Computed values

Within PBE, a (001) slab of lacunar spinel GaV₄S₈ [F-43m, #216] (14.6 Å thick film) is found to have a net moment of 0.38 μB/atom. Within LDA, a free-standing 2D crystal of 2H-TaS₂ (1-layer-thick film) is found to have a density of states within about 0.2 eV of the Fermi level of 0.732 states/eV per atom. Within LDA, a (110) surface slab of AlNi (thickness ≈ 14 Å, Ge substituted for the outermost Al) is found to have a density of states within about 0.2 eV of the Fermi level of 0.432 states/eV per atom. A (11-20) slab of CuAl [R-3m, #166] (4.1 Å thick film) was studied in PBEsol (remark: doubtful), where its density of states within about 0.2 eV of the Fermi level equals 0.613 states/eV per atom. The neutral hafnium vacancy (V_Hf) in monoclinic HfO₂ (supercell of 24 atoms) was studied in PBE (remark: doubtful: the moment doesn't fit the electron count, so bands are partly filled on this k-mesh), where its net spin moment of the cell equals 2.135 μB and its largest spin moment on one atom equals 0.676 μB. The neutral selenium vacancy (V_Se) (next to 3 Cd and 1 Zn) in ZnCdSeTe [Cm, #8] (24-atom host supercell, chemical potentials taken from the elemental phases) was studied in r2SCAN, where its defect formation energy equals 2.93 eV. A free-standing 2D crystal of ZrAsBr [P3m1, #156] (2L) was studied in r2SCAN (remark: doubtful), where its hole mass (harmonic mean over directions) equals 1.047 m_e. A free-standing 2D crystal of ReWMoS₅Se was studied in PBEsol (remark: doubtful), where its work function equals 4.12 eV. Within PBE, a (0001) slab of Ag₃Au [P6₃/mmc, #194] (9.6 Å thick film) is found to have a surface energy of 0.70 J/m2. Within BLYP, a (100) slab of Ni₂KSe₂ [I4/mmm, #139] (5.8 Å thick film) is found to have a calculated band gap of 0.00 eV. In the lab, bulk Ni2KSe2 (I4/mmm) shows a band gap of 0 eV (a metal, no gap). Fe₃Mn [P4/mmm, #123] was studied in r2SCAN, where its density of states within about 0.4 eV of the Fermi level equals 1.004 states/eV per atom, its spin polarisation near the Fermi level equals 23.08 % and its largest spin moment on one atom equals 2.441 μB. A free-standing 2D crystal of tetragonal FeTe [P4/nmm, #129] (2L) was studied in PBE+D3(BJ), where its mean distance to the nearest neighbour equals 2.555 Å, its height between the outermost atoms equals 10.06 Å and its mean spacing of the layers equals 6.358 Å. The (10-10) surface of Rb2SnF6 [P-3m1] (21.4 Å film) was studied in PBEsol, where its calculated band gap equals 4.86 eV. Within PET-OMAD-S (machine-learned potential), Ti2VMoN2 [Imm2] (remark: without LO-TO splitting) is found to have a top optical phonon of 692 cm-1. A (10-10) slab of FeNi [R-3m, #166] (3.6 Å thick film) was studied in PBEsol, where its work function equals 4.68 eV. Sc6AlInN8 [P2] was studied in LDA (remark: doubtful), where its mean electron mass equals 0.33 m_e.